| Formula | Symmetry | System | Theory | Remark | Mean atomic volume [Å3/atom] | expt. |
|---|---|---|---|---|---|---|
| tetragonal TiZr5N6 | P4/mmm | - | OFR2 | - | 11.6 | - |
| orthorhombic TaPd2 | Cmcm | - | HSE06 hybrid DFT | doubtful | 15.7 | TaPd2 (Immm): volume = 15.36 Å³/atom (diffraction) |
| CuAu7Ag2 | C2 | - | BEEF-vdW | - | 18.0 | - |
| tetragonal HfNi2Si2 | I4/mmm | under uniaxial strain of +2% in the [001] direction | r2SCAN meta-GGA | - | 13.4 | - |
| Ag2HgSiTe4 | Pmn21 | - | r2SCAN meta-GGA | - | 31.6 | - |
| rhombohedral Ca3Zn3BiAs2H3 | R3 | - | PET-OMat-S (machine-learned potential) | - | 18.7 | - |
| Ni2B | I4/mcm | +1% biaxial strain in the (001) plane | DFT (PBEsol) | - | 8.6 | unstrained Ni2B (I4/mcm): volume = 8.82 Å³/atom (diffraction) |
| monoclinic Y10PN | P2/m | (001) plane strained biaxially by +3% | PET-OMat-S (machine-learned potential) | - | 30.0 | - |
| trigonal GaBP2 | P3m1 | - | DFT (PBEsol) | - | 15.6 | - |
| tetragonal Lu2ZrP3 | I4/mmm | - | HSE06 hybrid DFT | - | 20.0 | - |
| trigonal Zr2PtS4Se2 | P3m1 | - | rVV10 | - | 22.8 | - |
| trigonal AlBNP | P3m1 | (0001) plane strained biaxially by +0.75% | PET-OMAD-S (machine-learned potential) | - | 11.6 | - |